We ran r2SCAN meta-GGA on SrNiAuCd (space group R3m) (+3% biaxial strain in the (11-20) plane) and found that its volume is 24.2 Å³/atom. When LaRu₂Ge₂ (space group I4/mmm, tetragonal) is calculated with SCAN+rVV10, the volume is 18.4 Å³/atom. We ran r2SCAN-L on Ba₂IrO₃ (space group Immm, orthorhombic) and found that its density of states within about 0.2 eV of the Fermi level is 0.300 states/eV per atom. When InGaS₃ (space group Cmc2₁, orthorhombic) (biaxial ε∥ = +0.75%, (010) plane) is calculated with HSE12+SOC, the calculated smallest direct gap is 3.106 eV. Experiment gives unstrained InGaS3 (P61) a band gap of 2.73 eV (imaging spectroscopic ellipsometry). We ran HISS on SrGeCl₆ (space group Fm3̄m, cubic) and found that its volume is 34.3 Å³/atom. We ran r2SCAN+D3(BJ) on fluorosulfonyl azide (N₃SO₂F) (space group Cc, monoclinic) (pressure: 1.5 GPa) (remark: without LO-TO splitting) and found that its highest zone-center phonon frequency is 2287 cm-1. We ran r2SCAN meta-GGA on Cd₂SeS (space group C2/m, monoclinic) and found that its volume is 21.6 Å³/atom. We ran rev-vdW-DF2 on ZrAgGa₂ (space group P4/mmm, tetragonal) (pressure: 6 GPa) and found that its volume is 16.7 Å³/atom. We ran DFT (PBEsol) on Ba₃Hf₃Sb₂P₄ (space group P1̄, triclinic) and found that its lowest optical phonon at the zone centre (negative if imaginary) is 64.12 cm⁻¹. When Mg₂Ru₂P (space group P4/mbm, tetragonal) is calculated with r2SCAN meta-GGA, the lattice constant a is 6.004 Å, the lattice constant c is 4.340 Å, the density is 5.981 g/cm³ and the mean distance to the nearest neighbour is 2.438 Å. We ran r2SCAN meta-GGA on Cd₄MgSeTe₄ (space group I4̄m2, tetragonal) and found that its hole mass (harmonic mean over directions) is 0.285 m_e. We ran HSE06 hybrid DFT on Pt₃Ni₂Au (space group P4/mmm, tetragonal) (remark: doubtful) and found that its lowest optical phonon at the zone centre (negative if imaginary) is -303.1 cm⁻¹.